{"formula": "SrCr2Ta2O9", "sg": "Aea2", "xc": "PBE+U", "lattice constant a [angstrom]": 5.563, "cell parameter along the b axis [angstrom]": 24.33, "c-axis length [angstrom]": 5.557}
{"formula": "Si2GeO6", "sg": "C2", "case": "uniaxially strained by +0.75% along [100]", "xc": "DFT-PBE", "lattice constant a [angstrom]": 8.877, "cell parameter along the b axis [angstrom]": 5.000, "c-axis length [angstrom]": 5.566, "ρ [g/cm^3]": 3.022, "mean nearest-neighbor separation [angstrom]": 1.645}
{"formula": "ReTaAs3", "sg": "Cm", "case": "+1% biaxial strain in the (100) plane", "xc": "DFT-PBEsol", "lattice constant a [angstrom]": 13.36, "cell parameter along the b axis [angstrom]": 3.311, "c-axis length [angstrom]": 9.695, "ρ [g/cm^3]": 11.19, "mean nearest-neighbor separation [angstrom]": 2.532, "distance from tantalum to the closest atom in its first coordination shell [angstrom]": 2.539}
{"formula": "NiGd2P2", "sg": "P6_3/mmc", "xc": "PBE+U", "lattice constant a [angstrom]": 3.982, "c-axis length [angstrom]": 14.44}
{"formula": "NiPb2N2", "sg": "I4/mmm", "case": "at 4 GPa", "xc": "rev-vdW-DF2", "lattice constant a [angstrom]": 3.729, "c-axis length [angstrom]": 11.71, "ρ [g/cm^3]": 10.22, "mean nearest-neighbor separation [angstrom]": 2.023, "distance from nickel to the closest atom in its first coordination shell [angstrom]": 1.764, "distance from Ni to its farthest first-shell neighbor [angstrom]": 1.764}
{"formula": "Pb4Pd2Fe2Tb3", "sg": "Immm", "xc": "DFT-PBE", "lattice constant a [angstrom]": 3.701, "cell parameter along the b axis [angstrom]": 4.857, "c-axis length [angstrom]": 28.15}
{"formula": "Li5AuCl6", "sg": "R3", "case": "uniaxially strained by -1.2% along [0001]", "xc": "DFT-PBE", "lattice constant a [angstrom]": 6.871, "c-axis length [angstrom]": 19.22, "ρ [g/cm^3]": 2.818, "mean nearest-neighbor separation [angstrom]": 2.397, "distance from chlorine to the closest atom in its first coordination shell [angstrom]": 2.372, "distance from Cl to its farthest first-shell neighbor [angstrom]": 2.606}
{"formula": "Sn2CuAu", "sg": "P-3m1", "case": "(0001) in-plane biaxial strain of +1.6%", "xc": "DFT-PBE", "lattice constant a [angstrom]": 4.379, "c-axis length [angstrom]": 5.284, "ρ [g/cm^3]": 9.423, "mean nearest-neighbor separation [angstrom]": 2.724, "distance from copper to the closest atom in its first coordination shell [angstrom]": 2.642, "distance from Cu to its farthest first-shell neighbor [angstrom]": 2.805, "measured": "unstrained Sn2CuAu (P-3m1): a = 4.26, c = 5.269 Å (single crystal, X-ray diffraction)"}
{"formula": "Pt2HgV2O8", "sg": "Fddd", "xc": "PBE+U", "lattice constant a [angstrom]": 7.229, "cell parameter along the b axis [angstrom]": 12.39, "c-axis length [angstrom]": 16.83}
{"formula": "NiPdCoFe3", "sg": "Cm", "case": "uniaxially strained by -1.2% along [001]", "xc": "DFT-PBEsol", "lattice constant a [angstrom]": 7.965, "cell parameter along the b axis [angstrom]": 3.642, "c-axis length [angstrom]": 5.025, "ρ [g/cm^3]": 9.355, "mean nearest-neighbor separation [angstrom]": 2.457, "distance from nickel to the closest atom in its first coordination shell [angstrom]": 2.443}
{"formula": "ordered LiTa0.5Nb0.5O3", "sg": "R3", "case": "(0001) in-plane biaxial strain of +3.6%", "xc": "DFT-PBE", "lattice constant a [angstrom]": 5.375, "c-axis length [angstrom]": 13.72, "ρ [g/cm^3]": 5.569, "mean nearest-neighbor separation [angstrom]": 1.974, "distance from tantalum to the closest atom in its first coordination shell [angstrom]": 1.919, "distance from Ta to its farthest first-shell neighbor [angstrom]": 2.127}
{"formula": "Ge7Si", "sg": "P3m1", "xc": "DFT-PBEsol", "lattice constant a [angstrom]": 3.987, "c-axis length [angstrom]": 13.10, "ρ [g/cm^3]": 4.941, "mean nearest-neighbor separation [angstrom]": 2.441}
{"formula": "ordered Ta1.5Nb0.5S5", "sg": "P4mm", "xc": "DFT-PBE", "lattice constant a [angstrom]": 6.507, "c-axis length [angstrom]": 11.38, "ρ [g/cm^3]": 3.296, "mean nearest-neighbor separation [angstrom]": 2.330, "distance from sulfur to the closest atom in its first coordination shell [angstrom]": 2.276, "distance from S to its farthest first-shell neighbor [angstrom]": 2.373}
{"formula": "InScYN3", "sg": "P3m1", "xc": "DFT-PBE", "lattice constant a [angstrom]": 3.355, "c-axis length [angstrom]": 8.042, "ρ [g/cm^3]": 6.156, "mean nearest-neighbor separation [angstrom]": 2.330, "distance from nitrogen to the closest atom in its first coordination shell [angstrom]": 2.273, "distance from N to its farthest first-shell neighbor [angstrom]": 2.396}
{"formula": "TaSiC2", "sg": "R3m", "xc": "DFT (r2SCAN)", "lattice constant a [angstrom]": 3.203, "c-axis length [angstrom]": 16.60, "ρ [g/cm^3]": 7.876, "mean nearest-neighbor separation [angstrom]": 1.961, "distance from tantalum to the closest atom in its first coordination shell [angstrom]": 2.047, "distance from Ta to its farthest first-shell neighbor [angstrom]": 2.175}
{"formula": "WGeSi", "sg": "Cmcm", "case": "uniaxially strained by -0.8% along [100]", "xc": "DFT (LDA)", "lattice constant a [angstrom]": 4.551, "cell parameter along the b axis [angstrom]": 7.977, "c-axis length [angstrom]": 4.587, "ρ [g/cm^3]": 11.35, "mean nearest-neighbor separation [angstrom]": 2.613, "distance from tungsten to the closest atom in its first coordination shell [angstrom]": 2.610}
{"formula": "Hg2AsBr", "sg": "P3m1", "xc": "DFT-PBE", "lattice constant a [angstrom]": 4.221, "c-axis length [angstrom]": 7.561, "ρ [g/cm^3]": 7.915, "mean nearest-neighbor separation [angstrom]": 2.796}
{"formula": "Sn3CuHf5", "sg": "P6_3/mcm", "case": "uniaxially strained by +1.2% along [0001]", "xc": "DFT-PBEsol", "lattice constant a [angstrom]": 8.457, "c-axis length [angstrom]": 5.814, "ρ [g/cm^3]": 12.10, "mean nearest-neighbor separation [angstrom]": 2.790, "distance from hafnium to the closest atom in its first coordination shell [angstrom]": 2.653, "distance from Hf to its farthest first-shell neighbor [angstrom]": 3.093, "measured": "unstrained Sn3CuHf5 (P63/mcm): a = 8.51 Å (X-ray powder diffraction)"}
{"formula": "Al3LuLa2S9", "sg": "Cmmm", "case": "at 6 GPa", "xc": "DFT-PBE", "lattice constant a [angstrom]": 6.442, "cell parameter along the b axis [angstrom]": 19.64, "c-axis length [angstrom]": 4.526, "ρ [g/cm^3]": 4.768, "mean nearest-neighbor separation [angstrom]": 2.408}
{"formula": "Ag2Au5", "sg": "R-3m", "case": "(0001) in-plane biaxial strain of +1.5%", "xc": "DFT-PBE", "lattice constant a [angstrom]": 2.962, "c-axis length [angstrom]": 50.08, "ρ [g/cm^3]": 15.72, "mean nearest-neighbor separation [angstrom]": 2.925, "distance from gold to the closest atom in its first coordination shell [angstrom]": 2.917, "distance from Au to its farthest first-shell neighbor [angstrom]": 2.962}
{"formula": "ordered Sc0.5In0.5N", "sg": "P4/mmm", "xc": "DFT-PBEsol", "lattice constant a [angstrom]": 3.213, "c-axis length [angstrom]": 4.600, "ρ [g/cm^3]": 6.564, "mean nearest-neighbor separation [angstrom]": 2.272}
{"formula": "AuInI4", "sg": "C2/m", "case": "at 2 GPa", "xc": "PBE+D3(BJ)", "lattice constant a [angstrom]": 13.14, "cell parameter along the b axis [angstrom]": 4.154, "c-axis length [angstrom]": 7.148, "ρ [g/cm^3]": 7.087, "mean nearest-neighbor separation [angstrom]": 2.917, "distance from iodine to the closest atom in its first coordination shell [angstrom]": 2.901}
{"formula": "Si4C3Ge", "sg": "Cm", "case": "uniaxially strained by -4.5% along [100]", "xc": "DFT-PBEsol", "lattice constant a [angstrom]": 11.76, "cell parameter along the b axis [angstrom]": 3.239, "c-axis length [angstrom]": 5.719, "ρ [g/cm^3]": 3.725, "mean nearest-neighbor separation [angstrom]": 1.939, "distance from silicon to the closest atom in its first coordination shell [angstrom]": 1.864}
{"formula": "Ho2NiGa10", "sg": "I4/mmm", "xc": "DFT-PBE", "lattice constant a [angstrom]": 4.278, "c-axis length [angstrom]": 26.63}